Simulation summary

We ran PBE on HfMoCo₂Si₂ [Pmn2₁] and found that its volume is 13.5 Å³ per atom.
We ran r²SCAN on a sheet of Hf₆Se₁₀TeS (remark: doubtful: it includes the strain energy of another functional's geometry) and found that its alloy formation energy referenced to the corresponding Hf₃Se₅Te and Hf₃Se₅S sheets is -0.575 meV/atom.
When antifluorite magnesium stannide is calculated with r²SCAN, the volume is 25.8 Å³ per atom. In experiments on Mg2Sn (Fm-3m), the volume is 25.73 Å³/atom (diffraction).
When a sheet of chromium silicon telluride [R3̄] (2 layers) is calculated with rev-vdW-DF2, the conduction band minimum below the vacuum level is 4.73 eV.
We ran PET-OMat-S (machine-learned potential) on a sheet of MgSnI₅Br (remark: doubtful: the cell and its end members may not have kept one structure) and found that its alloy formation energy referenced to the corresponding MgSnBr₆ and MgSnI₆ sheets is 1.997 meV/atom.
When the (110) surface of R-Nb2O5 [C2/m] (3.7 Å film) is calculated with PBE, the ionization potential (IP) is 6.51 eV. Experimentally, Nb2O5 (phase not stated) has an ionisation energy of 7.79 eV.
We ran PBE+D3(BJ) on FeNbSe4 [Cm] and found that its DOS at E_F is 0.321 states/eV per atom.
We ran PBEsol on the ordered Mg₀.₅Zn₀.₅O (100) surface [Pmn2₁] (8.2 Å film) and found that its ionization potential (IP) is 5.75 eV.
When In incorporated on the Ti sublattice (In_Ti) in manganese(II) titanate-I (1 in 8) is calculated with PBEsol, the a-axis lattice constant is 5.108 Å, the lattice constant c is 14.06 Å, the ⟨d⟩ from the doped site to its 6 NNs is 2.164 Å and the atomic volume change ΔΩ/Ω_0 is 0.998 %.
When the (11-20) surface of CoAg [P-6m2] (6.8 Å film) is calculated with PBE, the surface energy σ is 0.98 J/m2.
When the chalcopyrite zinc germanium arsenide (110) surface (7.9 Å film) is calculated with MACE-MPA-0 (machine-learned potential), the surface energy σ is 0.53 J/m2.
When Sc substituting for Sr in SrAu2O4 [I41/a] (1 in 4) is calculated with PBEsol (remark: doubtful), the total magnetic moment per cell is 0.012 μB and the maximum spin magnetic moment on a single atom is 0.001 μB.